Computed values

Zr10CrSb5 (I422) by DFT (PBE) => V/N 22 Å3/atom
Hf2TiCN2 (P3m1) by DFT (PBEsol) => density of states within about 0.2 eV of the Fermi energy 0.304 states/eV per atom
orthorhombic sodium tantalum oxide (Pnma) by PET-OMat-S (machine-learned potential) => V/N 12 Å3/atom [experiment: volume = 11.74 Å³/atom (diffraction)]
SrLaSn2O6 (R32) by DFT (PBE) => formation enthalpy -2.3 eV/atom
PbSiC2 (P-3m1) by DFT-LDA => density of states within about 0.2 eV of the Fermi energy 0.444 states/eV per atom
K2NiF4-type calcium orthogermanate, under 15 GPa by r2SCAN meta-GGA => V/N 11 Å3/atom [experiment: Ca2GeO4 (Pnma) at ambient pressure: volume = 14.46 Å³/atom (295 K, diffraction)]
PbGeBi2 (R3m) by PET-MAD-S 1.6 (machine-learned potential) (remark: doubtful: it relaxed to a cell whose proportions differ from the given one's by over 8%) => lowest Γ-point phonon frequency excluding acoustic modes (imaginary reported as negative) 32.57 1/cm
TiNiCu (I4mm) by DFT-LDA => lattice parameter a 3.063 angstrom, unit-cell edge length c 7.722 angstrom, volumetric mass density 7.800 g/cm^3, mean distance to the closest neighbouring atom 2.493 angstrom, shortest bond length from Cu to its first coordination sphere 2.509 angstrom, largest Cu–ligand distance in the first coordination shell 2.572 angstrom
TiGe2O6 (C2) by HSE06 hybrid DFT => calculated band-gap energy 6.0 eV
boron nitride (P-6m2) by rev-vdW-DF2 => lattice parameter a 2.511 angstrom, unit-cell edge length c 6.478 angstrom, volumetric mass density 2.331 g/cm^3, mean distance to the closest neighbouring atom 1.449 angstrom, shortest bond length from B to its first coordination sphere 1.449 angstrom, largest B–ligand distance in the first coordination shell 1.449 angstrom [experiment: a = 2.504, c = 6.661 Å (α, hexagonal); BN (phase not stated): density = 2.27 g/cm³ (theoretical density)]
ordered AlP0.75As0.25 (Pm), under biaxial strain of +1.5% in the (100) plane by PET-OMAD-S+D3(BJ) (machine-learned potential) => V/N 21 Å3/atom
ordered Cd0.5Hg0.5O (P4/mmm) by DFT (PBE) => V/N 14 Å3/atom [experiment: Cd0.5Hg0.5O (C2/m): volume = 15.04 Å³/atom (diffraction)]
Ba2SnTiO6 (Fm-3m) by DFT-LDA (remark: doubtful: it includes the strain energy of another functional's geometry) => formation enthalpy -3.0 eV/atom
tantalum mononitride (P63/mmc) by r2SCAN meta-GGA => formation enthalpy -1.1 eV/atom [experiment: TaN (phase not stated): formation enthalpy = -58.2 kcal/mol (298 K)]
CaVAsBr (Pmm2) by DFT (PBEsol) => magnetization M 0.8 μB per atom
Ge2N2O (Cmc21), +2.4% uniaxial strain along [001], other dimensions held by GLLB-SC => calculated band-gap energy 4.1 eV